DFT results

Calculations on CoGe3La (I4mm) with r2SCAN+rVV10 yield a V/N of 18.4 A^3/atom. In experiments on CoGe3La (I4mm), the volume is 18.67 Å³/atom (diffraction).
Calculations on Ti3AlC2 (P63/mmc) with r2SCAN yield a phonon contribution to the basal-plane electrical resistivity at 300 K of 12.33 uOhm cm, a phonon-limited electrical resistivity ρc at 300 K of 64.83 uOhm cm, an electron-phonon coupling constant λ of 0.198 and an electron mean free path λ (300 K) of 12.23 nm. When it is measured, the resistivity is 35.3 μΩ cm (MAX phase, 300 K, residual resistivity ratio 1.95) and the resistivity is 99 μΩ cm (ceramic, along c).
With RPA@r2SCAN, we obtain for CuNbNi (I4mm) an E_f of -0.05 eV atom⁻¹.
With mTASK, we obtain for AgBGeO4 (I-4) a calculated VBM–CBM gap of 3.20 eV.
With HSE06, we obtain for BiIrO6Pb2 (R-3) a calculated VBM–CBM gap of 0.00 eV.
With HSE06, we obtain for CuHfNi2 (I4/mmm) (remark: without LO-TO splitting) a highest-frequency Γ mode without LO–TO splitting of 211 1/cm.
With PBEsol, we obtain for AlGaHf (Imma) a resistivity ρ at 300 K of 30.3 uOhm cm.
Calculations on C5HfSi2W2 (P3m1) with BLYP yield a density of electronic states g(E) within roughly 0.2 eV on either side of the Fermi level of 0.556 states/eV per atom.